Li2HgBr4 [I-42m, tetragonal], under 0.5 GPa pressure; PBEsol+D3(BJ); lowest optical phonon at the zone centre (negative if imaginary): 41.36 cm⁻¹; mean electronic relative permittivity: 4.043; long-wavelength refractive index (mean over directions): 2.011; birefringence (extraordinary less ordinary index): -0.059
GaAl6N3As4 [R3m, rhombohedral]; r²SCAN+rVV10 (remark: doubtful: it includes the strain energy of another functional's geometry); formation energy: -0.49 eV/atom
Ca2Sn2SbP [P4mm, tetragonal]; HSE06 hybrid DFT; density of states within about 0.2 eV of the Fermi level: 0.215 states/eV per atom
Pb2GeSiO8 [C2/m], on the lattice of Sn2GeSiO8; r2SCAN meta-GGA; long-wavelength refractive index (mean over directions): 2.202
HfZrRuN3 [P3m1, trigonal]; mBEEF; theoretical band gap: 0.00 eV
CdAl2S4 [P-42m, tetragonal]; GGA-PBEsol; lowest optical phonon at the zone centre (negative if imaginary): 82.34 cm⁻¹; mean electronic relative permittivity: 5.300; long-wavelength refractive index (mean over directions): 2.302; birefringence (extraordinary less ordinary index): -0.002
KCd2InSe2S2 [Fmm2, orthorhombic]; PET-OMat-S+D3(BJ) (machine-learned potential); volume: 28.2 Å³/atom
Y3Pd2Al [P4/mmm]; r²SCAN+SOC; volume: 22.2 Å³/atom
CsRb3Pd2Te4 [C2]; PET-OMat-S (machine-learned potential); transverse speed of sound in a polycrystal: 1.276 km/s; elastic Debye temperature: 127.6 K
PtAg2Cu3 [P2/m, monoclinic], using the NiAg2Cu3 cell parameters; TM; density of states within about 0.2 eV of the Fermi level: 0.304 states/eV per atom
VPdS2 [P-6m2, hexagonal]; PET-OMat-S (machine-learned potential); formation energy: -0.72 eV/atom
BeZn4SeTe4 [Imm2], +0.75% biaxial strain in the (001) plane; GGA-PBEsol; lowest optical phonon at the zone centre (negative if imaginary): 46.24 cm⁻¹; mean electronic relative permittivity: 8.512; long-wavelength refractive index (mean over directions): 2.918
Ti3MoRu2 [Cmmm, orthorhombic]; GGA-PBEsol; longitudinal speed of sound in a polycrystal: 6.300 km/s; transverse speed of sound in a polycrystal: 3.249 km/s; elastic Debye temperature: 444.4 K
CuInSn [P4/nmm, tetragonal]; r²SCAN+D3(BJ)-ATM; formation energy: -0.01 eV/atom
CdZn2S3 [P3m1, trigonal], (11-20)-plane biaxial strain: +2.4%; GLLB-SC; hole mass (harmonic mean over directions): 0.507 m_e
CaZn3O4 [Amm2]; r²SCAN+D3(BJ); electron effective mass: 0.26 m_e
LaOs2Al2B [P4/mmm, tetragonal]; GGA-PBEsol; bulk modulus: 161 GPa
PrNiC2 [Amm2, orthorhombic]; GGA-PBEsol; lattice constant a: 3.728 Å; lattice constant b: 4.507 Å; lattice constant c: 5.975 Å; density: 7.398 g/cm³; mean distance to the nearest neighbour: 1.841 Å [lab value: a = 3.824, b = 4.543, c = 6.145 Å (orthorhombic CeNiC2-type, 300 K, Amm2 setting, powder XRD, on the paper's own axes)]
Al4AsSb3 [Amm2, orthorhombic]; GGA-PBEsol (remark: without LO-TO splitting); highest zone-center phonon: 348 cm-1
Hg2Zn3S2Te3 [R3m, rhombohedral], (10-10)-plane biaxial strain: +0.5%; PET-OMat-S (machine-learned potential) (remark: without LO-TO splitting); highest zone-center phonon: 296 cm-1
Mg2ScZrAu2Cu2 [P-4m2, tetragonal]; HSE06 hybrid DFT; density of states within about 0.2 eV of the Fermi level: 0.514 states/eV per atom
TaIrPtNi [Pmmm, orthorhombic]; MACE-MPA-0 (machine-learned potential); volume: 14.5 Å³/atom
LiAg2SO4F [P-42m, tetragonal]; HSE06 hybrid DFT; highest zone-centre vibration of the computed cell: 1093 cm⁻¹
Li3PSe4 [Pmn21]; r2SCAN meta-GGA; volume: 23.2 Å³/atom